1. Hf2Se6Zr (No. 164), neutral Hf-on-Zr antisite defect, 36-atom simulation cell: HSE06@PBE theoretical widest gap in the density of states around EF 0.925 eV, theoretical occupied-unoccupied gap 0.925 eV
2. Mg2Se3Sn (No. 71), Ga-for-Sn substitution, 1 in every 5 substituted: PBEsol theoretical widest gap in the density of states around EF 0.365 eV, theoretical occupied-unoccupied gap 0.000 eV
3. β-germanium nitride (No. 176): HSE06@PBE theoretical widest gap in the density of states around EF 3.611 eV, theoretical occupied-unoccupied gap 3.611 eV
4. MgSe4Y2 spinel, Hf-for-Y substitution, x_Hf = 25%: PBEsol theoretical widest gap in the density of states around EF 1.067 eV, theoretical occupied-unoccupied gap 0.000 eV
5. AlBiLaO6Sc (No. 146): PBE theoretical widest gap in the density of states around EF 2.467 eV, theoretical occupied-unoccupied gap 2.467 eV
6. wurtzite boron phosphide, neutral P-on-B antisite defect, 36-atom simulation cell: PBE theoretical widest gap in the density of states around EF 0.775 eV, theoretical occupied-unoccupied gap 0.000 eV; vs measured: undoped BP (F-43m): band gap = 2.2 eV (powder, optical spectroscopy)
7. MnS (manganese sulfide) (No. 36), neutral vacancy on the S sublattice, 32-atom simulation cell: HSE06 theoretical widest gap in the density of states around EF 2.588 eV, theoretical occupied-unoccupied gap 2.588 eV, total spin magnetic moment of the cell 0.000 Bohr magnetons, largest local spin magnetic moment μ_spin 4.323 Bohr magnetons
8. CdSSeZn (No. 25): PBEsol theoretical widest gap in the density of states around EF 0.910 eV, theoretical occupied-unoccupied gap 0.910 eV; vs measured: Cd0.5Zn0.5S0.5Se0.5 (wurtzite, P63mc): band gap = 2.43 eV (film, 300 K, optical transmission)